DFT results

With HSE06, we obtain for LiBiS₂ in #141 a birefringence Δn (λ = 248 nm, HSE06 bands) of 1.728 and a HSE06 refractive index at 248 nm of 1.73.
With r2SCAN+U, we obtain for Cu₄Pt₃O₈ in #166 a ΔH_f of -0.57 eV per atom.
With r2SCAN, we obtain for LaCdPO in #129 (temperature: 300) a phonon thermal conductivity along the c axis at 300 K from r2SCAN Boltzmann transport calculations of 2.92 W/m-K.
Calculations on a (033̄2)-oriented surface of SnGe₂O₆ in #150 with r2SCAN yield a surface energy of 1.55 J/m2.
With r2SCAN+rVV10, we obtain for ScHfIrPtSb₂ in #160 a shear modulus μ of 70 GPa and a Young's modulus E of 181 GPa.
Calculations on Pt₂SnO₆ in #10 (temperature: 300) with HSE06 yield a lattice thermal conductivity along the c axis at 300 K (BTE, HSE06) of 17.50 W/m-K.
Calculations on gallium oxide hydroxide in #160 with r2SCAN yield a ΔH_f of -1.70 eV per atom. When GaO(OH) (Pnma) is measured, the formation enthalpy is -705.1 kJ/mol (powder, from solubility measurements and heat-capacity entropy).
Calculations on a (111̄)-oriented surface of chromium heminitride in #14 with r2SCAN yield a work function of 3.78 eV. When Cr2N (P-31m) is measured, the work function is 3.45 eV (film, ion-plasma coating, glow-discharge cleaned, contact potential difference).
Calculations on the (102) surface of Be4TeSe3 in I-42m with r2SCAN+rVV10 yield an ionisation energy of 6.00 eV.
Calculations on Hf₆Fe₁₅Ga₈ in #225 with r2SCAN yield a magnetization M of 0.81 μ_B/atom.
With r2SCAN with the gap of HSE06, with independent particles, we obtain for IrSbTe in #198 (gap: HSE06, wavelength: 365, period: 100, width: 30, height: 150) an index of refraction of the film at 365 nm of 4.45 and a film k at 365 nm of 2.72.
Calculations on zirconium titanate in #13 with r2SCAN yield a K_0 of 202 GPa. In experiments on ZrTiO4 (columbite-type (alpha-PbO2), disordered cations, Pbcn), the bulk modulus is 144 GPa (ceramic, 300 K, high-pressure x-ray diffraction).
With r2SCAN, we obtain for Sc₂HfB₄N in #166 an average volume per atom of 10.3 Å³ per atom.
Calculations on ZnNiO3 in R-3 (temperature: 600, bands: hse06, carriers: electrons, doping: 21) with perturbation theory (r2SCAN+U) yield a high-frequency dielectric constant ε_∞ used in the AMSET calculation of 9.8.
With r2SCAN, we obtain for Ti4Ge2N7 in R3m a shear modulus μ of 107 GPa and a Young's modulus E of 266 GPa.
With r2SCAN, we obtain for a (111)-oriented surface of Nb₃W in #225 a work function of 3.83 eV.
With r2SCAN, we obtain for MnCrN₂ in #123 a shear modulus μ of 159.6 GPa and a Young's modulus E of 394 GPa.
With r2SCAN+rVV10, we obtain for Tb2OBr3 in C2/m a ΔH_f of -2.61 eV per atom.
Calculations on Sr₂AlWO₆ in #225 with r2SCAN+rVV10 yield a transport spin polarization (negative if minority spins dominate) of 100 %, a √⟨v_F²⟩ of 2.51 10⁵ m/s, a minimum plasma energy ħω_p over all directions of 2.19 eV, an electron mean free path–resistivity product λρ_0 of 27.7 10⁻¹⁶ Ω m², a ρ × λ (best axis) of 27.7 10⁻¹⁶ Ω m² and a highest ρλ among the transport axes of 27.7 10⁻¹⁶ Ω m².
With HSEsol, we obtain for MgAl4Te7 in C2 a static dielectric constant of 9.1.
With r2SCAN, we obtain for Ru7B3 in P63mc a magnetization M of 0.00 μ_B/atom.
With r2SCAN, we obtain for Y₂AlTeSeBr₃Cl₂ in #2 an average volume per atom of 34.2 Å³ per atom.
With HSE06, we obtain for LS2 in #14 a calculated min. direct gap of 7.18 eV.
Calculations on Th3P4 in I-43d (carriers: electrons) with PBEsol, with HSE06's band energies yield a μ_n from full matrix elements, maximum over axes of 560 cm²/Vs, an electron weighted mobility μ_w (mobility × DOS mass^(3/2)) of 190 cm²/Vs, an electron transport lifetime τ_tr of 100 fs, an abs(S) at n_e = 10¹⁸ cm⁻³ (same model) of 350 μV K⁻¹, an acoustic-mode share of the resistance to electron transport, to the nearest 5 percent of 5 % and a conduction-band density-of-states mass from the HSE06 band structure of 0.48 m_0.
Calculations on TaV₃B₆ in #38 with r2SCAN yield a ρ_calc of 7.58 g/cm3, an energy above the convex hull of competing phases of 17 meV per atom and an electronic density of states at the Fermi level N(E_F) of 0.37 per eV per atom.
Calculations on Bi8Fe5Cr3O24 in P1 with r2SCAN+U yield a shear modulus μ of 68 GPa and a Young's modulus E of 170 GPa.
Calculations on NaNbSiO5 in P21/c with r2SCAN+rVV10 yield a shear modulus μ of 55 GPa and a Young's modulus E of 139 GPa.
With r2SCAN+U, we obtain for Cu6TiGeTa6O22 in R-3 an average volume per atom of 11.3 Å³ per atom.
With r2SCAN+U, we obtain for bismuth iron oxide in #9 a K_0 of 79 GPa. Experiment gives BiFeO3 (R3c) a bulk modulus of 100 GPa (powder, synchrotron XRD in a diamond anvil cell at room temperature).
With r2SCAN+rVV10, we obtain for Ba2OSe in Pmmn a ρ_calc of 5.26 g/cm3 and an atomization energy per atom of 5.09 eV per atom.
Calculations on a (310)-oriented surface of magnesium metaniobate in #60 with r2SCAN yield a surface energy of 1.20 J/m2.
With r2SCAN, we obtain for Li₃Zr₂NbIrPt₂Ga₃ in #44 a calculated electronic band gap of 1.17 eV.